When In2NAs [R3m] (+1% uniaxial strain along [0001]) is calculated with DFT (PBEsol), the volume is 21.3 A^3/atom.
We ran PET-OMat-S (machine-learned potential) on YAlO3 [I4/mcm] (at 16 GPa) and found that its volume is 9.6 A^3/atom. When YAlO3 (P63/mmc) at ambient pressure is measured, the volume is 12.34 Å³/atom (diffraction).
When IrRhAl6 [P-6m2, #187] is calculated with PET-OMAD-S (machine-learned potential), the incompressibility is 157 GPa.
When layered LiTiO2 [R-3m, #166] (-1.6% uniaxial deformation along [1-100]) is calculated with DFT (PBEsol), the Fermi-level density of states is 0.360 states/eV per atom, the avg. Fermi velocity vF is 4.670 10⁵ m/s, the energy difference ΔE with respect to the unstrained lattice is 2.270 meV atom⁻¹ and the uniaxial tensile stress (negative in compression) is -4.891 GPa.
We ran DFT-LDA on Ba2VRuO6 [P4/mmm, #123] (+2.4% shear deformation between [100] and [001]) (remark: doubtful) and found that its magnetization M is 0.09 μB per atom.
We ran PET-MAD-S 1.6 (machine-learned potential) on MoP [P63/mmc, #194] (initial space group P63/mmc) and found that its total energy with respect to the WC structure type is 7.20 meV atom⁻¹.
When GaB6As5Sb2 [R3m, #160] is calculated with DFT (PBEsol), the volume is 16.0 A^3/atom.
We ran DFT (PBEsol) on In6PAs4Sb [P3m1, #156] (+2.4% [0001] uniaxial strain, lateral dimensions fixed) and found that its calculated bandgap is 0.00 eV.
When MnPtAgAl [F-43m, #216] is calculated with DFT-LDA, the volume is 14.3 A^3/atom.
When CdSnN2 [P3m1, #156] is calculated with DFT (PBE), the mass per unit volume is 6.554 g cm⁻³, the ⟨dNN⟩ is 2.111 Å, the lattice constant a is 3.565 Å, the unit-cell edge length c is 5.965 Å and the Cd-site bond length averaged over the 4 nearest neighbours is 2.253 Å.
We ran r2SCAN meta-GGA on RbAu [Pm-3m, #221] and found that its volume is 34.4 A^3/atom. Measurements on RbAu (Pm-3m) find a volume of 34.41 Å³/atom (293 K, diffraction).
When Hf2ZrCN2 [Pm, #6] is calculated with DFT (PBE) (remark: doubtful: it includes the strain energy of another functional's geometry), the ΔHf is -1.52 eV per atom.